Al7 Co4 Fe1 Lu1 [Imm2, no. 44]; DFT (PBE); net moment: 0.00 μB/atom
Fe6 Ge6 Hf1 [P6/mmm, no. 191]; DFT (PBEsol); net moment: 0.81 μB/atom
Ba1 Mn1 Sb2 [I4/mmm, no. 139], (001) in-plane biaxial strain of +3%; DFT-LDA; net moment: 0.00 μB/atom
Cu1 Mn1 Te2 [P-3m1, no. 164], [11-20], [0001] shear strain component = +4.5%; DFT-LDA; net moment: 0.94 μB/atom
Fe1 Nb1 O6 Sn2 [P4/mmm, no. 123]; DFT-LDA; net moment: 0.29 μB/atom
Co1 Ni3 Pd2 [C2, no. 5], uniaxial strain ∥ [001]: -3%, transverse dimensions constant; DFT (PBEsol); net moment: 0.74 μB/atom
Co2 Fe1 Ni4 Zn1 [Pmm2, no. 25]; vdW-DF2; net moment: 0.97 μB/atom
Fe5 Y1 [P6/mmm, no. 191]; DFT (PBEsol); net moment: 1.48 μB/atom
cobalt (Co) [Fm-3m, no. 225]; DFT (PBEsol); net moment: 1.67 μB/atom; vs observed: saturation moment per atom = 1.7 μB (close-packed cubic)
O8 V3 W1 [P2/m, no. 10]; DFT (PBEsol); net moment: 0.35 μB/atom
cubic perovskite barium ruthenate [Pm-3m, no. 221], [110], [001] shear strain component = +2.25%; DFT (PBE); net moment: 0.42 μB/atom; vs observed: unstrained BaRuO3 (3C cubic perovskite, Pm-3m): saturation moment per atom = 0.16 μB
Fe1 Ni1 Pd1 Pt1 [Pmmm, no. 47], with the lattice vectors of FeCoPtNi; revPBE; net moment: 1.11 μB/atom
Bi2 Ni1 O8 V1 [Imm2, no. 44]; DFT (r2SCAN); net moment: 0.00 μB/atom
FeRhO4, sheet; DFT (PBE); net moment: 0.39 μB/atom
Au1 Gd1 Sb2 [P4/nmm, no. 129]; DFT (PBE); net moment: 1.76 μB/atom
calcium ruthenium trioxide (CaRuO3) [I4/mcm, no. 140]; LAK; net moment: 0.40 μB/atom
spinel cobalt chromite; DFT (r2SCAN); net moment: 0.43 μB/atom; vs observed: saturation moment per atom = 0.01143 μB (normal cubic spinel, single crystal, magnetometry)
Co2 Fe2 N1 [P4/mmm, no. 123], (001) in-plane biaxial strain of -3.6%; LAK; net moment: 1.79 μB/atom
cubic perovskite strontium cobaltite; DFT-LDA; net moment: 0.51 μB/atom; vs observed: saturation moment per atom = 0.5 μB (cubic perovskite)
cesium manganese iodide (CsMnI3) [P63/mmc, no. 194], [1-100], [0001] shear strain component = +2.4%; DFT (PBE); net moment: 0.00 μB/atom
Al2 Fe1 Ru1 [P4/mmm, no. 123], at 2 GPa; DFT (r2SCAN) (remark: doubtful); net moment: 0.47 μB/atom
B2 cobalt monosilicide; TPSS; net moment: 0.33 μB/atom
Mn1 O4 Pb1 [Cmmm, no. 65]; DFT (PBE); net moment: 0.50 μB/atom
K2 Ni1 O2 [I4/mmm, no. 139]; DFT (r2SCAN); net moment: 0.40 μB/atom
Nb1 O4 Ti1 [I-4m2, no. 119], uniaxial strain ∥ [110]: -1.6%; TPSS; net moment: 0.11 μB/atom
Zr3Mn3Bi2 [R32], spins ferromagnetic; LDA (VWN); net moment: 0.72 μB/atom
O5 V1 W1 [Pmn21, no. 31], FM; DFT (r2SCAN); net moment: 0.14 μB/atom
Fe1 Mn3 Sb4 [P2/m, no. 10]; DFT (PBEsol); net moment: 1.38 μB/atom
F10 Li1 Mn1 Ti2 [Fdd2, no. 43]; PBE+U; net moment: 0.29 μB/atom
Pt1 Si1 V1 [F-43m, no. 216], at 16 GPa; DFT-LDA; net moment: 0.30 μB/atom
B1 Fe7 Ga5 Si2 [Pmma, no. 51]; DFT (PBE); net moment: 0.00 μB/atom
LaMnMg2 [P4/mmm]; LAK; net moment: 1.04 μB/atom